Calculated properties

Formula; Space group; System; Functional; Result; measured
PtHfSe2Te2; P2/m, monoclinic; at 2 gigapascals; r2SCAN+D3(BJ); "lattice constant a 6.305 Å; lattice constant b 3.807 Å; lattice constant c 6.644 Å; density 8.681 g/cm³; mean distance to the nearest neighbour 2.624 Å; shortest distance from Se to its first shell of neighbours 2.560 Å"; -
NbTa2N3; P-6, hexagonal; -; PBE; "lattice constant a 5.235 Å; lattice constant c 2.922 Å; density 11.90 g/cm³; mean distance to the nearest neighbour 2.090 Å"; -
ordered Sn0.6Ge0.2Si0.2; R3m, rhombohedral; ε_biax = -1% in the (0001) plane; PBE; "lattice constant a 4.376 Å; lattice constant c 54.31 Å; density 5.053 g/cm³; mean distance to the nearest neighbour 2.625 Å; shortest distance from Sn to its first shell of neighbours 2.633 Å; longest distance from Sn to its first shell of neighbours 2.886 Å"; -
MgCd2Zn3O6; R3; -; PBE; "lattice constant a 5.903 Å; lattice constant c 16.45 Å; density 5.433 g/cm³; mean distance to the nearest neighbour 2.025 Å"; -
calcite-type lutetium orthoborate; -; ε_biax = +2% in the (0001) plane; r²SCAN; "lattice constant a 5.026 Å; lattice constant c 15.78 Å; density 6.748 g/cm³; mean distance to the nearest neighbour 1.561 Å; shortest distance from O to its first shell of neighbours 1.387 Å; longest distance from O to its first shell of neighbours 1.387 Å"; "unstrained LuBO3 (calcite type, R-3c): a = 4.913, c = 16.214 Å; unstrained LuBO3 (phase not stated): density = 6.9 g/cm³"
ZrTi3O8; Cmmm; -; PBE; "lattice constant a 6.629 Å; lattice constant b 6.688 Å; lattice constant c 6.101 Å; density 4.455 g/cm³; mean distance to the nearest neighbour 1.978 Å; shortest distance from Zr to its first shell of neighbours 2.090 Å"; -
PtCo6Fe; P4/mmm, tetragonal; -; PBEsol; "lattice constant a 3.561 Å; lattice constant c 7.109 Å; density 11.13 g/cm³; mean distance to the nearest neighbour 2.486 Å; shortest distance from Pt to its first shell of neighbours 2.518 Å; longest distance from Pt to its first shell of neighbours 2.557 Å"; -
hexagonal mercury monoxide; -; ε_biax = +0.75% in the (0001) plane; PBE+D3(BJ); "lattice constant a 3.676 Å; lattice constant c 8.764 Å; density 10.52 g/cm³; mean distance to the nearest neighbour 2.070 Å; shortest distance from O to its first shell of neighbours 2.070 Å; longest distance from O to its first shell of neighbours 2.070 Å"; "unstrained HgO (P3121): a = 3.577, c = 8.681 Å (diffraction); unstrained HgO (trigonal, P3121): density = 11.14 g/cm³"
ordered InP0.5As0.5; P-4m2, tetragonal; -; PBE; "lattice constant a 4.296 Å; lattice constant c 6.072 Å; density 4.971 g/cm³; mean distance to the nearest neighbour 2.616 Å"; -
Si3P4; P6_3/m, hexagonal; at 1.5 gigapascals; PBE; "lattice constant a 9.718 Å; lattice constant c 3.657 Å; density 2.311 g/cm³; mean distance to the nearest neighbour 2.242 Å; shortest distance from Si to its first shell of neighbours 2.240 Å; longest distance from Si to its first shell of neighbours 2.249 Å"; -
ScNi2; Fd-3m; -; PBE; "lattice constant a 6.911 Å; density 6.534 g/cm³; mean distance to the nearest neighbour 2.584 Å"; a = 6.906 Å (diffraction)
lithium nitridoferrate(III); Ibam, orthorhombic; uniaxial [010] strain of +1%; PBEsol; "lattice constant a 4.750 Å; lattice constant b 9.493 Å; lattice constant c 4.609 Å; density 3.346 g/cm³; mean distance to the nearest neighbour 1.978 Å; shortest distance from N to its first shell of neighbours 1.891 Å"; Li3FeN2 (Ibam): a = 4.872, b = 9.677, c = 4.792 Å (powder, X-ray diffraction, on the paper's own axes)
V6Fe4Cu2O17; Cm, monoclinic; -; PBE+U; "lattice constant a 15.63 Å; lattice constant b 6.332 Å; lattice constant c 11.53 Å; β of the conventional cell 132.0 °"; -
Hf2FeCuO6; R3, rhombohedral; -; PBE; "lattice constant a 5.390 Å; lattice constant c 14.27 Å; density 7.945 g/cm³; mean distance to the nearest neighbour 2.040 Å"; -
nickel hexathiohypodiphosphate; C2/m, monoclinic; ε_biax = +0.5% in the (001) plane; PBE+D3(BJ); "lattice constant a 5.777 Å; lattice constant b 10.01 Å; lattice constant c 6.436 Å; density 3.471 g/cm³; mean distance to the nearest neighbour 2.116 Å; shortest distance from Ni to its first shell of neighbours 2.411 Å"; NiPS3 (C2/m): a = 5.812 Å (on the paper's own axes)
MoW3VC4N; Cm, monoclinic; -; r²SCAN; "lattice constant a 12.27 Å; lattice constant b 2.890 Å; lattice constant c 5.733 Å; density 12.47 g/cm³; mean distance to the nearest neighbour 2.162 Å; β of the conventional cell 95.38 °"; -
Ta3CN2; C2/m, monoclinic; uniaxial [100] strain of +0.5%; r²SCAN; "lattice constant a 10.13 Å; lattice constant b 4.371 Å; lattice constant c 6.287 Å; density 14.78 g/cm³; mean distance to the nearest neighbour 2.178 Å; shortest distance from Ta to its first shell of neighbours 2.154 Å"; -
TaNbCN; P3m1; -1.2% biaxial strain in the (0001) plane; PBE; "lattice constant a 3.228 Å; lattice constant c 5.969 Å; density 9.245 g/cm³; mean distance to the nearest neighbour 2.040 Å; shortest distance from C to its first shell of neighbours 2.041 Å; longest distance from C to its first shell of neighbours 2.084 Å"; -
Ga5In2As7; R3m, rhombohedral; -; PBE; "lattice constant a 4.157 Å; lattice constant c 71.35 Å; density 5.144 g/cm³; mean distance to the nearest neighbour 2.511 Å; shortest distance from Ga to its first shell of neighbours 2.481 Å; longest distance from Ga to its first shell of neighbours 2.529 Å"; -
ZnSrSeTe; R3m, rhombohedral; -; PBEsol; "lattice constant a 4.222 Å; lattice constant c 20.65 Å; density 5.619 g/cm³; mean distance to the nearest neighbour 2.865 Å"; -
potassium hexahydridoplatinate(IV); Fm-3m, cubic; -; PBE; "lattice constant a 8.173 Å; density 3.398 g/cm³; mean distance to the nearest neighbour 1.931 Å; shortest distance from K to its first shell of neighbours 2.916 Å; longest distance from K to its first shell of neighbours 2.916 Å"; -
CrNb4TaN6; P3m1, trigonal; -; r²SCAN; "lattice constant a 2.925 Å; lattice constant c 16.92 Å; density 9.123 g/cm³; mean distance to the nearest neighbour 2.189 Å; shortest distance from Nb to its first shell of neighbours 2.204 Å; longest distance from Nb to its first shell of neighbours 2.228 Å"; -
ordered CdSe0.5Te0.5; P-4m2, tetragonal; -; PBEsol; "lattice constant a 4.458 Å; lattice constant c 6.268 Å; density 5.750 g/cm³; mean distance to the nearest neighbour 2.695 Å"; -
Y2Ni8GaAl; Cmmm; -0.5% biaxial strain in the (010) plane; PBEsol; "lattice constant a 4.906 Å; lattice constant b 8.386 Å; lattice constant c 7.891 Å; density 7.610 g/cm³; mean distance to the nearest neighbour 2.478 Å; shortest distance from Al to its first shell of neighbours 2.429 Å"; -
CoBaOSe; Cmcm, orthorhombic; ε_biax = -1.2% in the (001) plane; PBEsol; "lattice constant a 3.991 Å; lattice constant b 12.65 Å; lattice constant c 6.121 Å; density 6.260 g/cm³; mean distance to the nearest neighbour 2.255 Å; shortest distance from Se to its first shell of neighbours 2.371 Å"; -
ZnCdMgO3; Cm, monoclinic; at 8 gigapascals; PBEsol; "lattice constant a 10.91 Å; lattice constant b 3.258 Å; lattice constant c 4.618 Å; density 5.577 g/cm³; mean distance to the nearest neighbour 1.967 Å; shortest distance from Mg to its first shell of neighbours 1.924 Å"; -
Au2Ba3; R-3, rhombohedral; -; PBEsol; "lattice constant a 9.947 Å; lattice constant c 18.85 Å; density 7.455 g/cm³; mean distance to the nearest neighbour 3.307 Å; shortest distance from Au to its first shell of neighbours 3.286 Å; longest distance from Au to its first shell of neighbours 3.737 Å"; -
Ti2SiGeO8; Immm; +0.5% biaxial strain in the (001) plane; r²SCAN; "lattice constant a 5.716 Å; lattice constant b 6.338 Å; lattice constant c 6.337 Å; density 4.694 g/cm³; mean distance to the nearest neighbour 1.849 Å; shortest distance from Ge to its first shell of neighbours 1.885 Å"; -
CoFePt2Ni4; Pmmm; -0.8% biaxial strain in the (001) plane; LDA; "lattice constant a 3.552 Å; lattice constant b 3.559 Å; lattice constant c 7.219 Å; density 13.46 g/cm³; mean distance to the nearest neighbour 2.514 Å; shortest distance from Co to its first shell of neighbours 2.514 Å"; -
ordered ZnS0.75Se0.25; P3m1, trigonal; -; LDA; "lattice constant a 3.786 Å; lattice constant c 12.42 Å; density 4.705 g/cm³; mean distance to the nearest neighbour 2.303 Å; shortest distance from Se to its first shell of neighbours 2.367 Å; longest distance from Se to its first shell of neighbours 2.411 Å"; -
AgNaCl2; P4/mmm, tetragonal; ε_biax = +0.8% in the (110) plane; PBEsol; "lattice constant a 3.895 Å; lattice constant c 5.531 Å; density 3.993 g/cm³; mean distance to the nearest neighbour 2.734 Å; shortest distance from Na to its first shell of neighbours 2.734 Å; longest distance from Na to its first shell of neighbours 2.774 Å"; -
cubic ZrO2; Fm-3m; -; PBEsol; "lattice constant a 5.067 Å; density 6.291 g/cm³; mean distance to the nearest neighbour 2.194 Å"; a = 5.09 Å (cubic, high-temperature phase), density = 6.09 g/cm³ (cubic, theoretical (fully dense))